Crystal & Symmetry & Case & experimental value & Functional & Remark & Result \\
\hline
molybdenum monoarsenide (MoAs) & P4/nmm, #129 & on the lattice of MoSi & - & PET-OMAD-S (machine-learned potential) & without LO-TO splitting & highest zone-center phonon 296 cm⁻¹ \\
HfZr4S3Se7 & P3m1 & +3% uniaxial strain along [11-20] & - & r2SCAN+rVV10 & - & calculated band gap 0.65 eV \\
InGeCrF6 & P3 & +0.75% uniaxial strain along [11-20] & - & TPSSh & - & largest spin moment on one atom 2.847 μB \\
LiRhF$_{4}$ (lithium rhodium fluoride) & Cmmm, #65 & +2.4% uniaxial strain along [010], other dimensions held & - & HSE06 & - & mean distance to the nearest neighbour 1.971 Å; shortest distance from F to its first shell of neighbours 1.956 Å; longest distance from F to its first shell of neighbours 2.323 Å \\
CsInMo$_{2}$O$_{8}$ (cesium indium molybdenum oxide) & P$\bar{3}$m1, #164 & - & - & HSE06 & - & calculated smallest direct gap 5.889 eV \\
CrFe4Co & F-43m & - & - & PBEsol & doubtful & elastic constant C44 149.0 GPa; largest spin moment on one atom 2.064 μB; Poisson's ratio (Hill average) 0.228; longitudinal speed of sound in a polycrystal 6.610 km/s; transverse speed of sound in a polycrystal 3.925 km/s; elastic Debye temperature 581.2 K \\
In4PAs2Sb & P-4m2 & - & - & r2SCAN0 & - & calculated smallest direct gap 1.116 eV \\
TaMoCo$_{2}$ intermetallic & Pmmm, #47 & - & - & MS2 & doubtful: it includes the strain energy of another functional's geometry & formation energy -0.03 eV per atom \\
Nb$_{3}$Ni$_{2}$ intermetallic & I4/mmm, #139 & - & - & PET-OMat-S (machine-learned potential) & without LO-TO splitting & highest zone-center phonon 223 cm⁻¹ \\
CaCl2 & Pbcn & - & CaCl2 (Pnnm): formation enthalpy = -795.8 kJ/mol, or -2.749 eV/atom & r2SCAN+D3(BJ) & doubtful: it includes the strain energy of another functional's geometry & formation energy -2.80 eV per atom \\
Cs$_{2}$GeCl$_{2}$Br$_{2}$ & I4/mmm, #139 & - & - & LDA & - & lowest optical phonon at the zone centre (negative if imaginary) 39.27 cm⁻¹ \\
Pt$_{5}$Ga intermetallic & P$\bar{1}$, #2 & - & - & HSEsol & - & calculated band gap 0.00 eV \\
SrGaInS$_{4}$ (strontium gallium indium sulfide) & P4/nbm, #125 & - & - & PBEsol & - & bulk modulus 36 GPa \\
ordered Zr$_{0.5}$Ti$_{0.5}$As & P$\bar{6}$m2, #187 & - & - & PBEsol & - & volume 18.3 Å³ per atom \\
Zr2Pt2S2Te5Se & Cm & - & - & r2SCAN & doubtful: it includes the strain energy of another functional's geometry & energy of mixing from ZrPtSSe3 and ZrPtSTe3 in the Pm structure 25.62 meV/atom \\
Ca$_{2}$O$_{2}$Cl$_{3}$ & C2/m, #12 & -3% uniaxial strain along [100], other dimensions held & - & MACE-MPA-0 (machine-learned potential) & doubtful: it relaxed to a cell whose proportions differ from the given one's by over 8%; without LO-TO splitting & highest zone-center phonon 1079 cm⁻¹ \\
V$_{5}$Cr intermetallic & P4/mmm, #123 & on the lattice of Ta5Cr & - & r2SCAN+rVV10 & doubtful & magnetic moment 0.31 μB per atom \\
Y$_{2}$Ga intermetallic & I4/mmm, #139 & - & - & PBEsol & - & elastic Debye temperature 283.7 K \\
body-centered cubic molybdenum & - & +0.8% biaxial strain in the (110) plane & unstrained Mo (bcc, Im-3m): resistivity = 5.2 μΩ cm (273 K) & PBEsol & - & phonon-limited resistivity at 300 K 5.5 μΩ cm \\
calcium metavanadate (CaV$_{2}$O$_{6}$) & C2/m, #12 & - & - & PET-MAD-S 1.6 (machine-learned potential) & - & volume 14.5 Å³ per atom \\
ordered Hf$_{0.2}$Zr$_{0.8}$S$_{2}$ & C2/m, #12 & - & - & r2SCAN+rVV10 & without LO-TO splitting & highest zone-center phonon 338 cm⁻¹ \\
Ta3NbAs4O4 & P1 & - & - & MACE-MPA-0 (machine-learned potential) & - & lowest optical phonon at the zone centre (negative if imaginary) 65.96 cm⁻¹ \\
IrPd$_{3}$Al$_{4}$ intermetallic & P4/mmm, #123 & - & - & HSE06 & - & density of states within about 0.2 eV of the Fermi level 0.232 states/eV per atom \\
Hf$_{3}$CN$_{2}$ & P$\bar{6}$2m, #189 & - & - & PET-OMAD-S (machine-learned potential) & - & shear modulus (Hill average) 103.4 GPa; Young's modulus (Hill average) 270.4 GPa; elastic constant C11 429.0 GPa; elastic constant C12 141.3 GPa; elastic constant C13 89.57 GPa; elastic constant C33 623.7 GPa \\
Pb$_{6}$HgSe$_{7}$ (lead mercury selenide) & I4/mmm, #139 & - & - & r2SCAN & without LO-TO splitting & highest zone-center phonon 178 cm⁻¹ \\
Hg$_{2}$Cd$_{2}$SeS$_{2}$Te & Pm, #6 & +2% uniaxial strain along [010] & - & optB88-vdW & - & energy relative to the unstrained cell 1.343 meV/atom; uniaxial stress, positive in tension 0.697 GPa \\
Ta$_{2}$Co intermetallic & I4/mcm, #140 & -2% biaxial strain in the (001) plane & unstrained Ta2Co (I4/mcm): volume = 15.49 Å³/atom (diffraction) & EAM (force field) & - & volume 15.5 Å³ per atom \\
Ruddlesden–Popper Ta$_{2}$SrK$_{2}$O$_{7}$ & - & - & a = 3.986, c = 21.785 Å (diffraction) & r2SCAN & - & lattice constant a 3.979 Å; lattice constant c 21.77 Å; density 6.163 g/cm³; mean distance to the nearest neighbour 2.143 Å \\
Ca$_{6}$SnS$_{8}$ (calcium tin sulfide) & Fm$\bar{3}$m, #225 & - & - & HSE06 & - & calculated smallest direct gap 2.221 eV \\
Rb$_{2}$TaNbO$_{6}$ (rubidium tantalum niobium oxide) & R3m, #160 & - & - & PET-OMAD-S (machine-learned potential) & - & volume 13.2 Å³ per atom \\
Zr$_{2}$Si$_{2}$TeSe & P4mm, #99 & - & - & r2SCAN & - & elastic constant C33 34.94 GPa; elastic constant C44 44.79 GPa; Poisson's ratio (Hill average) 0.157; longitudinal speed of sound in a polycrystal 4.508 km/s; transverse speed of sound in a polycrystal 2.876 km/s; elastic Debye temperature 341.6 K \\
Pt$_{2}$PdRh$_{3}$La$_{3}$Ca$_{3}$ & C2, #5 & - & - & BEEF-vdW & - & density of states within about 0.4 eV of the Fermi level 0.396 states/eV per atom; energy of mixing from CaLaRhPt and CaLaRhPd in the Amm2 structure -1.485 meV/atom \\